Calculated properties

| Compound | Symmetry | measured | Method | Result |
|---|---|---|---|---|
| Li2AmO3 | Cmmm | - | DFT-r2SCAN | Am magnetic moment 4.70 Bohr magnetons |
| NaIrAsO₆ | P3̄1c | - | r2SCAN shifted to the HSE06 gap | refractive index in the long-wavelength limit 2.47; ε_∞ 6.11; 589 nm refractive index 3.10; long-wavelength Δn 0.638; 589 nm birefringence 1.303; optical absorption edge at 1 μm⁻¹ (direct transitions only) 1.68 eV |
| Sc₃CrS₆ | R3̄ | - | DFT-r2SCAN | volume 20.2 Å³/atom |
| Pd₃VSe₄ | P4̄3m | - | r2SCAN+rVV10 | volume 24.1 Å³/atom |
| Nb₃V₂Mo₃ | Immm | - | DFT-r2SCAN | hyperbolic spectral bandwidth Δ(ħω) 0.00 eV; average interband dielectric loss factor ε″ over the 800–2500 nm band 54 |
| Li₂Ni₃TeO₈ | C2/m | - | r2SCAN+U | volume 10.3 Å³/atom |
| La2PH2I | P-3m1 | - | DFT-HSE06 | computed minimum direct energy gap 2.13 eV; computed SOC-corrected band gap 1.76 eV; computed smallest direct gap including spin–orbit coupling (SOC) 2.12 eV |
| Co₃Pd₄ | C2/m | - | DFT-r2SCAN | average QTAIM charge of Co 0.43 e; average QTAIM charge of Pd -0.32 e |
| FrCuFeF₆ | P1 | - | r2SCAN+U shifted to the HSE06 gap | RI at 589 nm (14° from the c axis) 1.54; real part of the refractive index at 589 nm with the electric field 37° off the b axis 1.57; refractive index at 589 nm in a direction 3° from the a axis 1.59 |
| FrCoS₂ | Immm | - | r2SCAN+rVV10 | transport spin polarization 5 % |
| Cr₄Mn₂Zn₃C₃ | C2/c | - | DFT-r2SCAN | Cr 3d orbital occupancy per atom 5.1; centroid of the occupied Cr 3d PDOS (E_F = 0) -2.31 eV; Mn 3d orbital occupancy per atom 5.6; centroid of the occupied Mn 3d PDOS (E_F = 0) -2.77 eV; Zn 3d orbital occupancy per atom 10; centroid of the occupied Zn 3d PDOS (E_F = 0) -7.06 eV |
| Y2Mg2Pd3 | C2/m | - | DFT-r2SCAN | shear modulus G 25.3 GPa; elastic modulus 68.4 GPa; ν 0.35; volumetric mass density 6.20 g/cm3; modulus of hydrostatic compression 74.5 GPa; universal anisotropic index 1.4 |
| Fr₂LiGdBr₆ | Fm3̄m | - | r2SCAN+rVV10 shifted to the HSE06 gap | refractive index in the long-wavelength limit 1.78; ε_∞ 3.16; 589 nm refractive index 1.80; ν_d 41; optical absorption edge at 1 μm⁻¹ (direct transitions only) 5.18 eV; computed excess of the optical onset over the energy gap 0.07 eV |
| MgZrBi₂ | P4/mmm | - | r2SCAN+rVV10 | shear modulus G 29.6 GPa; elastic modulus 77.7 GPa; ν 0.31; volumetric mass density 8.93 g/cm3; modulus of hydrostatic compression 69.1 GPa; universal anisotropic index 1.2 |
| KAgUTe₃ | Cmcm | - | r2SCAN+rVV10 | m_e* 2.40 m0 |
| o-silicon diphosphide | Pbam | optical gap = 1.89 eV (300 K, optical absorption) | DFT-HSE06 | computed E_g 1.87 eV |
| C₁₂H₁₂CuN₁₀O₂ | P2₁/c | - | r2SCAN+rVV10 | Cu 3d orbital occupancy per atom 9.3; barycentre of the filled part of the Cu 3d band referenced to the valence band edge E_v -2.18 eV; C 2p orbital occupancy per atom 2.6; barycentre of the filled part of the C 2p band referenced to the valence band edge E_v -5.39 eV; O 2p orbital occupancy per atom 5.1; barycentre of the filled part of the O 2p band referenced to the valence band edge E_v -4.05 eV |
| GdRuGe | Pnma | - | DFT-r2SCAN | average QTAIM charge of Gd 1.44 e; average QTAIM charge of Ru -0.94 e; average QTAIM charge of Ge -0.50 e |
| La₂YSnC | P4/mmm | - | DFT-r2SCAN | total DOS at the Fermi energy calculated with SOC 0.49 per eV per atom |
| Y4Rh3Zn | Pmmm | - | DFT-r2SCAN | formation energy from the elements -0.75 eV/atom |
| BaPt₂Se₃ | P4₁2₁2 | - | r2SCAN+rVV10 | in-plane electron effective mass m*_ab 1.4 m0; effective electron mass in the c direction 0.50 m0 |
| Ti₆Co₂Ir | Immm | - | DFT-r2SCAN | total DOS at the Fermi energy calculated with SOC 0.93 per eV per atom; binding energy per atom relative to free atoms (SOC included) 5.22 eV/atom |
| Ba₂Bi₂CuZnF₁₄ | C2/c | - | DFT-r2SCAN | saturation magnetic polarisation J_s 0.038 T |
| YNi₃Rh₂ | Cmmm | - | DFT-r2SCAN | formation energy from the elements -0.35 eV/atom |
| Y2Al3Si2 | C2/m | - | DFT-r2SCAN | interband contribution to ε_2 at 3 eV 20; interband contribution to ε_2 at 5 eV 8.6 |
| Mn₂Pd₃Ge | C2/m | - | DFT-r2SCAN | resistivity–mean free path product along the worst axis 31.1 ×10⁻¹⁶ Ω m² |
| MgNiPtIn | F4̄3m | - | DFT-r2SCAN | Ni 3d orbital occupancy per atom 9.1; centroid of the occupied Ni 3d PDOS (E_F = 0) -1.46 eV; Pt 5d orbital occupancy per atom 9.2; centroid of the occupied Pt 5d PDOS (E_F = 0) -3.62 eV; In 5s orbital occupancy per atom 1.3; centroid of the occupied In 5s PDOS (E_F = 0) -6.76 eV |
| Ti₃IrS₈ | R3̄m | - | r2SCAN+rVV10 | Fermi-level DOS projected onto Ti 3d orbitals (per eV per Ti atom) 0.24; Fermi-level DOS projected onto Ir 5d orbitals (per eV per Ir atom) 1.12; Fermi-level DOS projected onto S 3p orbitals (per eV per S atom) 0.46 |
| Mg₄NiCu₂ | R3̄m | - | DFT-r2SCAN | reflectivity at 450 nm 66 %; reflectivity at 550 nm 66 %; reflectivity at 633 nm 67 %; reflectivity at 650 nm 68 % |
| SrAu₄Ge₂ | C2/m | - | DFT-r2SCAN | reflectivity at 450 nm 56 %; reflectivity at 550 nm 58 %; reflectivity at 633 nm 58 %; reflectivity at 650 nm 58 % |
| Sn₅F₁₂ | P2₁/c | - | DFT-r2SCAN | shear modulus G 10.6 GPa; elastic modulus 24.5 GPa; ν 0.16; volumetric mass density 4.81 g/cm3; modulus of hydrostatic compression 10.5 GPa; universal anisotropic index 1.6 |
| CaNbN₂ | R3̄m | - | DFT-r2SCAN | avg. Bader vol. (Ca) 11.1 Å3; avg. Bader vol. (Nb) 10.9 Å3; avg. Bader vol. (N) 13.2 Å3 |